BaSr2As2 (P-3m1) by revPBE0 -> calculated smallest valence-to-conduction band gap at the same k-point 2.804 eV
K₂Li₂HfSe₄ (No. 12) by HSE12 -> calculated smallest valence-to-conduction band gap at the same k-point 2.187 eV
NaRbTa₂S₄ (No. 164) by DFT-HSE06 -> calculated smallest valence-to-conduction band gap at the same k-point 1.685 eV
Na2ZrO3 (C2/c) by TASK -> calculated smallest valence-to-conduction band gap at the same k-point 6.109 eV
Hf₂PtS₅Se (No. 156), -1% uniaxial strain along [1-100] by r2SCAN+D3(BJ) -> calculated smallest valence-to-conduction band gap at the same k-point 1.580 eV
Sn₂HfSiO₆ (No. 146), -1% biaxial strain in the (0001) plane by DFT-HSE06 -> calculated smallest valence-to-conduction band gap at the same k-point 4.207 eV
YInSe₂ (No. 160) by DFT-HSE06 -> calculated smallest valence-to-conduction band gap at the same k-point 2.337 eV, mh* (harmonic average over directions) 0.238 mₑ
SnS (P3m1), +0.75% biaxial strain in the (0001) plane by r2SCAN+rVV10 -> calculated smallest valence-to-conduction band gap at the same k-point 1.480 eV; vs experiment: unstrained SnS (orthorhombic alpha, Pnma): smallest direct gap = 1.5 eV
K2NiF4-type Ba₂SnO₄ by sX-LDA -> calculated smallest valence-to-conduction band gap at the same k-point 4.466 eV
Rb₂PdS₂ (No. 71), +1% uniaxial strain along [100] by DFT-HSE06 -> calculated smallest valence-to-conduction band gap at the same k-point 2.761 eV
zinc-blende BeS (F-43m), +1% biaxial strain in the (111) plane by DFT-HSE06 -> calculated smallest valence-to-conduction band gap at the same k-point 6.707 eV
AgGaCl₃Br (No. 1) by evGW0@r2SCAN -> calculated smallest valence-to-conduction band gap at the same k-point 6.122 eV
BaSnTe₂ (No. 166), on the lattice of SrSnTe2 by GW (G0W0 from r2SCAN) -> calculated smallest valence-to-conduction band gap at the same k-point 1.746 eV
GaAl₄N₂P₃ (No. 119), +1.6% biaxial strain in the (001) plane, other dimensions held by HISS+SOC -> calculated smallest valence-to-conduction band gap at the same k-point 1.080 eV, energy difference ΔE with respect to the unstrained lattice 7.403 meV per atom, ⟨σ∥⟩ (tension positive) 4.609 GPa
KBC (No. 194) by DFT-PBEsol (remark: doubtful: the gap is so narrow that the bands may be crossed or inverted) -> calculated smallest valence-to-conduction band gap at the same k-point 0.827 eV
Y₂O₂Se (No. 164) by sX-LDA -> calculated smallest valence-to-conduction band gap at the same k-point 2.957 eV